Calculated properties

| compound | space group | case | theory | computed VBM–CBM gap [eV] | expt. |
|---|---|---|---|---|---|
| Ba2LaBiO6 (barium lanthanum bismuth oxide) | C2/m, no. 12 | -4.5% [010] uniaxial strain | HSE12 | 4.2 | unstrained Ba2LaBiO6 (C2/m): band gap = 1.6 eV (optical absorption) |